formula & space group & system & method & result & experiment \\
\hline
zinc blende BP & - & - & DFT-r2SCAN & lattice thermal conductivity along the a axis at 300 K from the Boltzmann transport equation with r2SCAN 469.91 W m⁻¹ K⁻¹; BTE-calculated b-direction phonon thermal conductivity κ_ph at 300 K in r2SCAN 469.91 W m⁻¹ K⁻¹; lattice thermal conductivity along [001] at 300 K obtained by solving the BTE with r2SCAN force constants 469.91 W m⁻¹ K⁻¹; cutoff MFP giving half of the total lattice thermal conductivity at 300 K by the BTE with the r2SCAN meta-GGA 632.1 nm; average LTC at 300 K excluding isotope scattering, from r2SCAN Boltzmann transport calculations 523.36 W m⁻¹ K⁻¹; Γ_4ph/Γ_total of heat-carrying phonons at 300 K (r2SCAN, BTE) 2.0 % & thermal conductivity = 350 W/(m K) (300 K), thermal conductivity = 490 W/(m K) \\
hexagonal InGaO3 & - & gap: HSE06, wavelength: 589, thickness: 500 & r2SCAN with independent particles and HSE06's gap & spread in the absorption edge across light polarizations 0.59 eV; absorption coefficient at 589 nm 0.00 per μm; theoretical maximum solar cell efficiency for a film 500 nm thick 1.0 %; electronic contribution to the relative permittivity at the independent-particle level 3.76; Abbe number V_d 29.6 & - \\
Ge3Te5S & Cc & temperature: 300 & DFT-r2SCAN & largest eigenvalue of κ_lat (r2SCAN, phonon BTE, T = 300 K) 0.38 W m⁻¹ K⁻¹; average LTC at 300 K excluding isotope scattering, from r2SCAN Boltzmann transport calculations 0.29 W m⁻¹ K⁻¹; Γ_4ph/Γ_total of heat-carrying phonons at 300 K (r2SCAN, BTE) 23.2 %; cutoff MFP giving half of the total lattice thermal conductivity at 300 K by the BTE with the r2SCAN meta-GGA 5.2 nm; lattice thermal conductivity along the a axis at 300 K from the Boltzmann transport equation with r2SCAN 0.18 W m⁻¹ K⁻¹; BTE-calculated b-direction phonon thermal conductivity κ_ph at 300 K in r2SCAN 0.32 W m⁻¹ K⁻¹ & - \\
Zr2Nb5Pb & P4/mmm & - & r2SCAN with the coupling to phonons & linear specific heat coefficient at the r2SCAN level 37.00 mJ/(mol K²) & - \\